First-principles data

Q: What does DFT-PBEsol give for a (100) thin film of protactinium diantimonide (with a thickness of about 9 Å) (remark: doubtful: the gap is so narrow that the bands may be crossed or inverted)?
A: The computed electronic band gap is 0.09 eV.

Task: estimate the DFT-PBE result for BaSrZr₂O₆ (I4̄2m).
Answer: computed electronic band gap 3.50 eV

Q: What does HSE06@PBE give for Li₂BaCaH₆ (Fm3̄m)?
A: The computed electronic band gap is 2.93 eV.

Q: What does DFT-PBEsol give for the (112̄0) ordered Si₀.₅Ge₀.₂₅Sn₀.₂₅ surface (R3m) (H-terminated 6.1 Å slab)?
A: The computed electronic band gap is 1.34 eV.

Task: estimate the DFT-PBE result for Sr₂ZrSnO₆ (P4/mbm).
Answer: computed electronic band gap 2.71 eV

Task: estimate the PBE+D3(BJ) result for a two-dimensional crystal of ordered WS₁.₅Te₀.₅ (Pmn2₁) (2L).
Answer: computed electronic band gap 0.71 eV

Q: What does DFT-PBE give for AlB2P3 (P3m1)?
A: The computed electronic band gap is 0.21 eV.

Q: What does DFT-r2SCAN give for MgZnSn2O6 (Pmc21)?
A: The computed electronic band gap is 2.04 eV.

Task: estimate the PBE+D3(BJ) result for Cd₂P₃I (C2/c).
Answer: computed electronic band gap 1.14 eV
As measured, it has a band gap of 1.74 eV (powder).

Task: estimate the HSEsol result for the (110) surface of chalcopyrite CuInSe2 (I-42d) (8.3 Å film).
Answer: computed electronic band gap 1.43 eV
When bulk CuInSe2 (chalcopyrite, I-42d) is measured, the band gap is 1.04 eV.

Task: estimate the DFT-PBE result for the (110) half-Heusler NiMnSb surface (F4̄3m) (6.3 Å thick film).
Answer: computed electronic band gap 0.00 eV
Measurements on bulk NiMnSb (C1_b half-Heusler, F-43m) find a band gap of 0 eV (metallic, no gap).

Q: What does DFT-PBE give for Cd2SeTe (P3m1) (remark: doubtful: the gap is so narrow that the bands may be crossed or inverted)?
A: The computed electronic band gap is 0.14 eV.

Task: estimate the SCAN result for chalcopyrite magnesium germanium diphosphide.
Answer: computed electronic band gap 1.72 eV
As measured, MgGeP2 (sphalerite, F-43m) has a band gap of 2.0 eV.

Task: estimate the DFT-HSE06 result for a sheet of 1T-HfS2 (P-3m1) (1 layer).
Answer: computed electronic band gap 2.03 eV
Measurements on bulk HfS2 (P-3m1) find a band gap of 1.9 eV.

Q: What does PBE+D3(BJ) give for CsI (Fm-3m)?
A: The computed electronic band gap is 4.04 eV.
In experiments on CsI (B2 (CsCl type), Pm-3m), the band gap is 6.4 eV (at zero pressure).

Task: estimate the DFT (LDA) result for a two-dimensional crystal of 2H-tungsten(IV) sulfide (P6₃/mmc) (4L).
Answer: computed electronic band gap 1.00 eV
In experiments on WS2 (P63/mmc), the optical gap is 1.98 eV (nanostructure, 1 layer, room-temperature photoluminescence).

Q: What does WC give for the (110) HfTaSi surface (Fmmm) (4.5 Å thick film)?
A: The computed electronic band gap is 0.00 eV.

Q: What does DFT (LDA) give for the (100) Ag₂GeS₃ surface (Cmc2₁) (11.7 Å thick film)?
A: The computed electronic band gap is 0.97 eV.
Measurements on bulk Ag2GeS3 (Cmc21) find a band gap of 2.04 eV (powder, UV-vis diffuse reflectance).

Task: estimate the DFT-PBEsol result for VPdNi₂Ge₂ (P4mm).
Answer: computed electronic band gap 0.00 eV

Task: estimate the DFT (LDA) result for the (100) MoRuN₂ surface (Pnnm) (4.9 Å thick film).
Answer: computed electronic band gap 0.00 eV

Q: What does HSE06@PBE give for Si₂GeO₆ (C222)?
A: The computed electronic band gap is 6.40 eV.

Q: What does DFT-PBEsol give for the (11-20) surface of TlBiSeTe (R3m) (6.6 Å film)?
A: The computed electronic band gap is 0.22 eV.

Q: What does HSE06@PBE give for Ga₂BAl₃As₆ (P31m)?
A: The computed electronic band gap is 1.39 eV.

Q: What does DFT-r2SCAN give for the (112̄0) copper chromium diselenide surface (R3m) (3.7 Å thick film)?
A: The computed electronic band gap is 0.00 eV.

Task: estimate the DFT-PBE result for YInGeMoS₈ (I4̄m2).
Answer: computed electronic band gap 0.00 eV

Task: estimate the DFT-PBE result for the (110) elemental silicon-I surface (H-terminated 5.8 Å slab).
Answer: computed electronic band gap 1.51 eV
Experiment gives bulk Si (diamond cubic, Fd-3m) a band gap of 1.17 eV (0 K, literature experimental gap versus temperature).

Task: estimate the HSE06@PBE result for the (112̄0) 2H-aluminium nitride surface (6.2 Å thick film).
Answer: computed electronic band gap 4.09 eV
Experimentally, bulk AlN (2H, P63mc) has a band gap of 6.2 eV (300 K).

Q: What does HSE06+D3(BJ) give for tin(IV) oxide (P3₁21)?
A: The computed electronic band gap is 3.42 eV.
When SnO2 (tetragonal) is measured, the band gap is 3.6 eV (bulk value).

Q: What does PBE0@PBE give for a (110)-oriented surface of sphalerite (zinc(II) sulfide) (9.5 Å thick film)?
A: The computed electronic band gap is 4.29 eV.
In the lab, bulk ZnS (zincblende, F-43m) shows a band gap of 3.8 eV (direct).

Task: estimate the HSE06@PBE result for a two-dimensional crystal of PbSnI₄ (P2/m) (2L).
Answer: computed electronic band gap 2.76 eV

Q: What does DFT-PBEsol give for the (112̄0) MgCd₂PAs surface (P3m1) (4.2 Å thick film)?
A: The computed electronic band gap is 0.95 eV.

Task: estimate the PBE+D3 result for a two-dimensional crystal of tetragonal tin(II) oxide (2L).
Answer: computed electronic band gap 1.00 eV
Experiment gives SnO (P4/nmm) an optical gap of 4.2 eV (nanostructure, 1 layer, electron energy-loss onset).